With DFT (PBEsol), we obtain for L21 ScAu2Al a calculated band gap of 0.00 eV. Experiment gives it a band gap of 0 eV (a metal, no gap).
Calculations on Nb2CuCS2 [P3m1] (under an applied pressure of 10 GPa) with DFT (r2SCAN) yield a calculated band gap of 0.00 eV.
With AM05, we obtain for ordered In0.5Ga0.25Al0.25P [Cm] (-2.4% isotropic strain within the (100) plane) a calculated band gap of 1.12 eV. As measured, unstrained In0.5Ga0.25Al0.25P (alloy, F-43m) has a band gap of 2.25 eV (disordered alloy, at direct-indirect crossover composition).
With WC, we obtain for NaLi2BiCl6 [R3] a calculated band gap of 3.56 eV.
Calculations on AlB2P3 [P3m1] (-0.75% uniaxial strain along [0001]) with HSEsol yield a calculated band gap of 0.83 eV.
With DD-r2SCANH, we obtain for In4AlGaN6 [Pm] a calculated band gap of 1.45 eV.
Calculations on HfCu [Pmma] with HSE03+SOC yield a calculated band gap of 0.00 eV.
Calculations on 2H-molybdenum(IV) telluride [P63/mmc] (strained +3% in shear between [1-100] and [0001]) with HSEsol yield a calculated band gap of 1.16 eV. When unstrained MoTe2 (2H, P63/mmc) is measured, the band gap is 0.88 eV (300 K, infrared measurement at ambient conditions).
With HISS, we obtain for HfMoGe [Pnma] (+1% equibiaxial strain in (010), other strain components zero) a calculated band gap of 0.00 eV.
Calculations on Cd3Zn2Se2Te3 [Imm2] (+1% biaxial strain in the (010) plane) with DFT (PBEsol) yield a calculated band gap of 0.53 eV.
With DFT (r2SCAN), we obtain for Cd4HgZnTe6 [P3m1] a calculated band gap of 0.68 eV.
Calculations on HfRuAl2 [F-43m] with HSEsol yield a calculated band gap of 0.45 eV.